{"formula": "Ga5AlP6", "sg": "Cm", "xc": "PET-MAD-S 1.6 (machine-learned potential)", "volume [Å³ per atom]": 20}
{"formula": "BiSbTe3", "sg": "R3m, no. 160", "case": "atomically thin sheet, thickness of 3 layers", "xc": "PBE+D3(BJ)", "cleavage energy [J/m²]": 0.5}
{"formula": "BaPbZrNbO6", "sg": "I4/mmm, no. 139", "xc": "GGA-PBEsol", "volume [Å³ per atom]": 14}
{"formula": "rock-salt ZnO (001)", "case": "film thickness 13.0 Å", "xc": "HSE06@PBE", "calculated smallest direct gap [eV]": 3.402, "experiment": "bulk ZnO (P63mc): band gap = 3.2 eV (bulk)"}
{"formula": "RuNiSi2", "sg": "P21, no. 4", "case": "neutral Si-on-Ni antisite defect, supercell of 32 atoms", "xc": "GGA-PBEsol", "calculated gap between filled and empty levels [eV]": 0.000}
{"formula": "HfZrTi2S8", "sg": "P2, no. 3", "xc": "GFN1-xTB (tight binding)", "volume [Å³ per atom]": 20}
{"formula": "Ni2TaCo6Al3", "sg": "Pmm2", "xc": "MACE-MPA-0 (machine-learned potential)", "volume [Å³ per atom]": 12}
{"formula": "Bi-I", "case": "substitutional Pb, 12.5% Pb-doped", "xc": "GGA-PBEsol", "density of states within about 0.4 eV of the Fermi level [states/eV per atom]": 0.455}
{"formula": "MoTeSe", "case": "atomically thin sheet", "xc": "HSE06@PBE", "calculated band gap [eV]": 1.7}
{"formula": "Cs2RbI3", "sg": "I4/mmm, no. 139", "case": "neutral Rb-on-Cs antisite defect, supercell of 30 atoms", "xc": "HSE06+D3(BJ)", "calculated widest gap near the Fermi level [eV]": 4.939, "calculated gap between filled and empty levels [eV]": 4.939}
{"formula": "In2GaTe3", "sg": "Immm", "case": "neutral Te-on-In antisite, 30-atom cell", "xc": "LDA", "density of states within about 0.4 eV of the Fermi level [states/eV per atom]": 0.415}
{"formula": "NiCuAl2", "sg": "Imm2", "xc": "PET-OMat-S (machine-learned potential)", "bulk modulus [GPa]": 119}
{"formula": "NiPt (11-20)", "sg": "R-3m, no. 166", "case": "film thickness 8.0 Å", "xc": "GGA-PBEsol", "net magnetic moment [μB per atom]": 0.6}
{"formula": "BiSc3Se2TeS3", "case": "atomically thin sheet", "xc": "PBEsol0", "calculated band gap [eV]": 2.4}
{"formula": "thortveitite-type Sc2Si2O7", "xc": "rigid-ion Morse (force field)", "volume [Å³ per atom]": 12, "experiment": "volume = 11.47 Å³/atom (diffraction)"}
{"formula": "GeSiO4", "sg": "Cmmm", "case": "(100) surface, 12.3 Å film", "xc": "GGA-PBE", "electron affinity [eV]": 5.4}
{"formula": "Al4AsP3", "sg": "P-43m, no. 215", "xc": "B3LYP", "remark": "doubtful: it includes the strain energy of another functional's geometry", "energy of mixing from AlAs and AlP in the F-43m structure [meV/atom]": 6.449}
{"formula": "MgAl2N2 (11-20)", "sg": "R-3m, no. 166", "case": "film thickness 9.1 Å", "xc": "SCAN", "ionization potential [eV]": 4.1}
{"formula": "PtSSe", "case": "neutral S-on-Se antisite defect in a sheet, relative to the pure elements, supercell of 36 atoms", "xc": "GGA-PBE", "remark": "doubtful: it includes the strain energy of another functional's geometry", "formation energy [eV]": -0.2}
{"formula": "BaSrSnPbO6", "sg": "F-43m, no. 216", "xc": "GGA-PBE", "remark": "doubtful: it includes the strain energy of another functional's geometry", "energy of mixing from Ba2SnPbO6 and Sr2SnPbO6 in the Fm-3m structure [meV/atom]": 3.073}
{"formula": "beta-MoSi2", "sg": "P6222", "case": "(0001) surface, 13.1 Å film", "xc": "GGA-PBEsol", "mean distance to the nearest neighbour [Å]": 2.500, "distance between the film's outermost nuclei [Å]": 11.01, "shortest distance between two atoms [Å]": 2.439}
{"formula": "monoclinic InGaO3", "sg": "C2/m", "case": "(001) surface, 17.7 Å film", "xc": "r²SCAN", "calculated smallest direct gap [eV]": 1.159, "experiment": "bulk InGaO3 (β-Ga2O3 type, C2/m): band gap = 3.3 eV (approximate)"}
{"formula": "ScRu", "case": "(110) slab, about 9 Å thick, with zirconium in place of the outermost scandium", "xc": "GGA-PBE", "work function [eV]": 4.2}
{"formula": "TaWSi4 (010)", "sg": "Cmmm, no. 65", "case": "film thickness 11.9 Å", "xc": "PW91", "calculated band gap [eV]": 0.0}